formula & symmetry & observed & theory & calculated smallest direct gap [eV] \\
\hline
CrVO4-type GaPO4 & Cmcm & GaPO4 (P3121): band gap 7.1 eV & DFT-HSE06 & 5.586 \\